| Crystal | Space group | Method | Result | experiment |
|---|---|---|---|---|
| BrOSc | Pmmn, No. 59 | vdW-DF3-opt2 | formation energy -2.92 eV per atom | - |
| ClF2GeRb | P2_1/m, No. 11 | r2SCAN+rVV10 | density 3.39 g/cm³; energy above competing phases 66 meV/atom; cohesive energy 3.88 eV/atom | - |
| In2Te3 | R3m, No. 160 | r2SCAN+rVV10 | volume 34.1 Å³ per atom | In2Te3 (F-43m): volume = 35.18 Å³/atom (diffraction) |
| Cl2O | I4_1/amd, No. 141 | r²SCAN | volume 22.7 Å³ per atom | - |
| BaF3Fr | Pnma, No. 62 | HSE | net magnetic moment 0.00 μB per atom | - |
| FeO6Sr2Ti | P4/mmm, No. 123 | r2SCAN+U | calculated least direct gap 0.45 eV | - |
| cubic perovskite CsCaF3 | Pm-3m | diffusion Monte Carlo on cohesion (with LDA's fixed nodes) | cohesive energy by diffusion Monte Carlo 4.81 eV per atom | - |
| B3Fe2O12Y3 | Ia-3d, No. 230 | r2SCAN+U | largest atomic moment 4.00 μB; magnetisation 0.00 T; lead of parallel spins over the best other order -9 meV per magnetic atom | - |
| NiCoFe4O8 | R3m | r2SCAN+U | density 5.25 g/cm³; energy above competing phases 13 meV/atom | - |
| Ca2InO6Ru | C2/m, No. 12 | r²SCAN | net magnetic moment 0.00 μB per atom | - |
| hexagonal Si2Ta | - | GGA-PBE | density 8.95 g/cm³; energy above competing phases -151 meV/atom; cohesive energy 6.23 eV/atom; states at Fermi level 0.36 per eV per atom | density = 9.1 g/cm³ (ceramic, 298 K) |
| Ge2LaRh2 | P4/nmm, No. 129 | r²SCAN | density 8.75 g/cm³; energy above competing phases 21 meV/atom; cohesive energy 5.46 eV/atom; states at Fermi level 0.57 per eV per atom | - |